Within PET-OMAD-S (machine-learned potential), CuBiOTe [P4/nmm] (uniaxial strain ∥ [001]: +1.5%) is found to have a V/N of 19.2 Å^3/atom.

Within PBEsol, Pb2HfTiO6 [I4/m] (-1.6% biaxial strain in the (001) plane) is found to have a strain along the (001) plane normal of 1.313 %.

CaMgAsI [Pmm2] was studied in PET-OMat-S (machine-learned potential), where its incompressibility equals 23 GPa.

Y2GeSiO7 [Cm] was studied in LDA (remark: doubtful: it includes the strain energy of another functional's geometry), where its ΔHf equals -3.23 eV atom⁻¹.

BiSb5Te6 [P3m1] (uniaxial strain ∥ [11-20]: +0.5%) was studied in PBE+D3(BJ), where its cell length a equals 4.318 Å, its lattice constant c equals 23.36 Å, its density ρ equals 6.948 g/cm³, its mean distance to the closest neighbouring atom equals 3.033 Å, its shortest Te–neighbor distance in the first coordination shell equals 3.009 Å and its first-shell Te bond distance (max.) equals 3.386 Å.

Within MACE-MPA-0 (machine-learned potential), zinc blende CuBr is found to have a V/N of 23.7 Å^3/atom. Experimentally, CuBr (F-43m) has a volume of 23.03 Å³/atom (diffraction).

WCrGe2Si2 [Amm2] (+3% biaxial strain parallel to (001), zero out-of-plane strain) was studied in SevenNet-0 (machine-learned potential), where its energy relative to the unstrained structure equals 23.71 meV atom⁻¹ and its mean in-plane stress σ∥ (positive = tensile) equals 8.493 GPa.

Ti3PtSi4 [Pm] was studied in PET-OMat-S (machine-learned potential), where its Voigt–Reuss–Hill shear modulus equals 53.84 GPa, its Hill-averaged Young's modulus equals 143.1 GPa, its Poisson's ratio from the Hill-averaged bulk and shear moduli equals 0.329, its longitudinal sound velocity vl (polycrystalline) equals 5.817 km/s, its polycrystalline transverse sound velocity equals 2.934 km/s and its θD from elastic constants equals 397.4 K.

WZrTe4 [P21/m] was studied in PBE+D3(BJ), where its ΔHf equals -0.43 eV atom⁻¹.

Within PET-OMat-S (machine-learned potential), In2GaAs3 [I-4m2] ((001) in-plane biaxial strain of -1.6%) is found to have a V/N of 27.2 Å^3/atom.

A freestanding sheet of InS (uniaxial strain εyy = +1.5%, y in-plane and ⊥ shortest lattice vector) was studied in HSE06@PBE, where its conduction band minimum below the vacuum level equals 4.17 eV.

PbRuO3S [Amm2] was studied in PBEsol, where its cell length a equals 3.428 Å, its unit-cell parameter b equals 6.553 Å, its lattice constant c equals 7.759 Å, its density ρ equals 7.399 g/cm³ and its mean distance to the closest neighbouring atom equals 2.047 Å.